Simulation summary

crystal & space group & case & lab value & method & remark & result \\
\hline
Zr3HfO8 & Pmm2 & +2% uniaxial strain along [001] & - & DFT-r2SCAN & - & electron band mass 0.91 mₑ \\
scandium gallium nitride (Sc$_{5}$GaN$_{6}$) & C2/m, No. 12 & at the lattice parameters of Sc$_{5}$InN$_{6}$ & - & DFT-r2SCAN & - & calculated E$_{g}$^dir 0.933 eV \\
palladium sulfide (PdS$_{2}$) & P$\bar{3}$m1, No. 164 & - & PdS2 (Pbca): formation enthalpy -81.2 kJ/mol (298 K) & MACE-MPA-0 (machine-learned potential) & doubtful: it includes the strain energy of another functional's geometry & enthalpy of formation -0.11 eV/atom \\
Sb$_{2}$Te$_{3}$ & R$\bar{3}$m, No. 166 & - & density 6.52 g/cm³ (rhombohedral, 298 K), a = 4.267, c = 30.451 Å (Bi2Te3-type rhombohedral, 300 K, hexagonal setting, neutron powder diffraction) & PBE+D3(BJ) & - & theoretical density 6.612 g/cm³; ⟨d$_{NN}$⟩ 3.035 Å; a 4.274 Å; unit-cell parameter c 29.82 Å; Sb-site bond length averaged over the 6 nearest neighbours 3.079 Å \\
niobium vanadium carbide (Nb$_{3}$VC$_{4}$) & Pm$\bar{3}$m, No. 221 & - & - & DFT-PBEsol & - & cell volume per atom 10.5 Å³/atom \\
CsCl-type NiBe & - & - & - & DFT (LDA) & - & cell volume per atom 8.3 Å³/atom \\
calcium bismuth niobium oxide (Ca$_{2}$BiNbO$_{6}$) & P4/mmm, No. 123 & - & - & DFT-PBE & - & cell volume per atom 15.2 Å³/atom \\
lanthanum lutetium oxide (LaLuO$_{3}$) & P3m1, No. 156 & - & - & DFT-PBEsol & - & theoretical density 8.522 g/cm³; ⟨d$_{NN}$⟩ 2.255 Å; a 3.729 Å; unit-cell parameter c 5.855 Å; Lu-site bond length averaged over the 4 nearest neighbours 2.166 Å \\
In2AsP & P-4m2 & -2.4% biaxial strain in the (001) plane & - & DFT-r2SCAN & - & E(ε) − E(0) 8.833 meV atom⁻¹; mean in-plane stress σ$_{∥}$ (positive = tensile) -2.232 GPa \\
CdHgTe2 & P-6m2 & at 1 GPa & - & DFT (LDA) & - & cell volume per atom 31.9 Å³/atom \\
scandium telluride (Sc$_{2}$Te$_{3}$) & - & atomically thin sheet & - & DFT (LDA) & - & IP 5.42 eV \\
lead magnesium sulfide (PbMgS$_{2}$) & I4/mcm, No. 140 & - & - & PET-OMat-S (machine-learned potential) & - & cell volume per atom 22.2 Å³/atom \\
tungsten molybdenum chromium nitride (W$_{2}$MoCrN$_{4}$) & P$\bar{3}$m1, No. 164 & -2% axial strain in the [0001] direction & - & DFT-r2SCAN & doubtful: the average over energy may be far from the value at the Fermi level itself, and can even change the other way & density of states N(E) averaged over approximately E$_{F}$ ± 0.2 eV 0.429 states/eV per atom \\
ordered Zn$_{0.5}$Cd$_{0.5}$Ga$_{2}$O$_{4}$ & F$\bar{4}$3m, No. 216 & biaxial ε$_{∥}$ = -4.5%, (001) plane & - & DFT-PBEsol & - & theoretical density 6.532 g/cm³; ⟨d$_{NN}$⟩ 1.968 Å; shortest Zn nearest-neighbour distance 1.995 Å; longest Zn–neighbour distance in the first coordination sphere 1.995 Å; perpendicular strain ε$_{⊥}$ along the (001) normal 6.035 % \\
Li2MnF5 & C2/c & - & - & PBE+U & - & net spin moment 0.00 μ_B/atom \\
TaW2O8 & Amm2 & +1.6% uniaxial strain along [010] & - & DFT-PBEsol & - & density of states N(E) averaged over approximately E$_{F}$ ± 0.4 eV 0.190 states/eV per atom; E(ε) − E(0) 3.425 meV atom⁻¹; σ$_{uniaxial}$ (tensile > 0) 6.138 GPa \\
rocksalt SnSb & - & -1% axial strain in the [111] direction & - & DFT-PBE & doubtful: the k-mesh, or the interpolation on it, may be too coarse & density of states N(E) averaged over approximately E$_{F}$ ± 0.2 eV 0.478 states/eV per atom; Fermi velocity averaged over the Fermi surface 12.93 10⁵ m/s \\
ordered In$_{0.5}$Ga$_{0.5}$P & P3m1, No. 156 & uniaxial strain ∥ [1$\bar{1}$00]: -3%, transverse dimensions constant & - & DFT-PBE & - & ⟨d$_{NN}$⟩ 2.427 Å; shortest Ga nearest-neighbour distance 2.363 Å; longest Ga–neighbour distance in the first coordination sphere 2.433 Å \\
ordered Zn$_{0.5}$Hg$_{0.5}$Te & P$\bar{4}$m2, No. 115 & biaxial ε$_{∥}$ = +1%, (001) plane & - & DFT (LDA) & - & calculated E$_{g}$ 0.19 eV \\
ordered In$_{0.5}$GaAl$_{0.5}$O$_{3}$ & R3, No. 146 & biaxial ε$_{∥}$ = -0.5%, (0001) plane & - & DFT-PBE & - & E(ε) − E(0) 0.807 meV atom⁻¹; mean in-plane stress σ$_{∥}$ (positive = tensile) -2.157 GPa \\
AgCu$_{2}$AuSn$_{2}$ intermetallic & I4mm, No. 107 & under an applied pressure of 1.5 GPa & - & PET-OMat-S (machine-learned potential) & - & cell volume per atom 18.4 Å³/atom \\
barium mercury sulfide (BaHgS$_{2}$) & R$\bar{3}$m, No. 166 & - & - & DFT-r2SCAN & - & stiffness matrix element C44 0.16 GPa \\
CaCdB$_{4}$H$_{16}$ & Cmm2, No. 35 & - & - & PET-OMat-S (machine-learned potential) & - & cell volume per atom 10.6 Å³/atom \\
TiWCu$_{2}$ intermetallic & Pmm2, No. 25 & - & - & optB86b-vdW & - & density of states N(E) averaged over approximately E$_{F}$ ± 0.2 eV 0.801 states/eV per atom; Fermi velocity averaged over the Fermi surface 3.794 10⁵ m/s \\